Calculated properties

N12 run on monoclinic Ga₂Al₄P₃As₃ (Cm) finished: calculated band gap = 1.5 eV
AM05 run on orthorhombic Nb₄Mo₃Ru (Pmmm) finished: electronic density of states near the Fermi level (within about 0.2 eV) = 0.591 states/eV per atom
DFT (PBEsol) run on Ag2AuAl (P4/mmm) finished: electronic density of states near the Fermi level (within about 0.2 eV) = 0.288 states/eV per atom, mean carrier speed at the Fermi energy = 9.381 10⁵ m/s, arithmetic mean of the Voigt and Reuss shear moduli = 31.47 GPa, isotropic Young's modulus in the Voigt–Reuss–Hill (VRH) scheme = 87.25 GPa, c11 = 179.9 GPa, c12 = 90.15 GPa
r2SCAN+D3(BJ)-ATM run on La4PtO8 (Cmmm), at 6 GPa finished: average volume per atom = 14 A^3/atom
HSE06 hybrid DFT run on rhombohedral K₅CuAs₂ (R-3m) finished: calculated band gap = 1.3 eV
r2SCAN meta-GGA run on monoclinic MgGeN₂ (Cm) finished: calculated lowest direct band-gap energy E_dir = 1.926 eV [measured: MgGeN2 (Pna21): band gap = 4.28 eV (film, optical transmittance)]
HSE06 hybrid DFT run on rhombohedral BiVCl₆ (R-3), under uniaxial strain of -1% in the [0001] direction finished: calculated band gap = 2.6 eV
r2SCAN meta-GGA run on rhombohedral ordered In₀.₅Al₀.₅Sb (R3m), (0001) biaxial strain, ε_∥ = +2%, ε_⊥ = 0 (remark: without LO-TO splitting) finished: ω_max(Γ) = 303 cm-1
DFT (PBEsol) run on trigonal Eu₂MnH₆ (P-3m1) finished: c13 = 37.09 GPa, c33 = 98.85 GPa, c44 = 34.35 GPa, maximum local spin moment = 6.562 μB, Poisson's ratio (Hill) = 0.246, v_L (polycrystal) = 4.088 km s⁻¹
SCAN run on tetragonal ZrAgGe (I4/mmm) (remark: doubtful: it includes the strain energy of another functional's geometry) finished: E_f = -0.6 eV/atom
r2SCAN+D3(BJ) run on triclinic CH₇Ga₃O (P-1), at 1.5 GPa (remark: without LO-TO splitting) finished: ω_max(Γ) = 2167 cm-1
r2SCAN meta-GGA run on hexagonal Ir₂BC (P-6m2) finished: electronic density of states near the Fermi level (within about 0.4 eV) = 0.414 states/eV per atom
r2SCAN meta-GGA run on SrIr4P3 (P4/mmm) finished: D_calc = 11.62 g/cm3, average nearest-neighbor distance = 2.458 Å, cell length a = 3.951 Å, unit-cell parameter c = 8.694 Å, mean distance between the iridium site and the 4 closest atoms = 2.384 Å
rev-vdW-DF2 run on Sn3Pt2Se10 (P-3m1) finished: E_f = -0.4 eV/atom
optB88-vdW run on Ti5Mo3C2N2 (C2), +4.5% shear strain between [100] and [010] finished: electronic density of states near the Fermi level (within about 0.4 eV) = 0.623 states/eV per atom
DFT (PBEsol) run on tetragonal MnCoZn₂ (I4/mmm) finished: average volume per atom = 12 A^3/atom
rev-vdW-DF2 run on CF5NS2 (P-1), at 6 GPa finished: average volume per atom = 12 A^3/atom [measured: CF5NS2 (P-1) at ambient pressure: volume = 15.72 Å³/atom (diffraction)]
r2SCAN meta-GGA run on rhombohedral PbGeS₂O₈ (R-3m) finished: hole effective mass m_h* harmonically averaged over directions = 1.649 m₀
DFT (PBEsol) run on BaTiSe3 (P3m1), +1.5% shear strain between [0001] and [11-20] finished: strain energy = 0.524 meV/atom, shear stress component = 0.429 GPa
DFT-LDA run on ZrPd4Au4 (I4/mmm) finished: electronic density of states near the Fermi level (within about 0.2 eV) = 0.262 states/eV per atom
r2SCAN+rVV10 run on tetragonal Pb₂SnSiP₄ (I-4) finished: E_f = 0.0 eV/atom
HSEsol run on trigonal Zr₂Ni₁₂Si₇ (P-3), (11-20) plane strained biaxially by -3.6% finished: calculated band gap = 0.0 eV
DFT (PBEsol) run on Ir3GaC (Pm-3m) finished: average volume per atom = 13 A^3/atom
PET-OMat-S (machine-learned potential) run on orthorhombic IrPd₂ (Pnma) finished: average volume per atom = 15 A^3/atom
HSE06+D3 run on triclinic C₂₀H₁₇N₃O₃ (P1), at 2 GPa finished: maximum first-shell bond length around hydrogen = 1.092 Å, relative volume change = -10.93 %
HSE06 hybrid DFT run on monoclinic Na₂CoF₂Cl₂ (C2/m), ↑↓↑↓ spin order (remark: doubtful) finished: calculated band gap = 4.7 eV
r2SCAN meta-GGA run on trigonal TiRu₂MoN₄ (P-3m1), at 9 GPa finished: relative volume change = -2.827 %
PET-OMat-S (machine-learned potential) run on tetragonal ordered Sn₀.₃Ge₀.₇ (I-4m2) finished: E_f = 0.1 eV/atom
HSE06+BSE run on monoclinic CaSnCl₄ (C2/m), (100) plane strained biaxially by +1.2% finished: n_BSE(589 nm) = 2.205
SCAN run on Bi2FeAlO6 (P4/mmm) finished: net spin moment = 0.1 μB/atom
EAM (force field) run on tetragonal Ti₅CuAl₄ (P4/mmm) finished: frequency of the lowest Γ-point optical mode (negative values denote imaginary frequencies) = 42.92 cm-1
r2SCAN+D3(BJ) run on monoclinic C₃H₉ISn (P2₁/m) (remark: doubtful) finished: hole effective mass m_h* harmonically averaged over directions = 3.206 m₀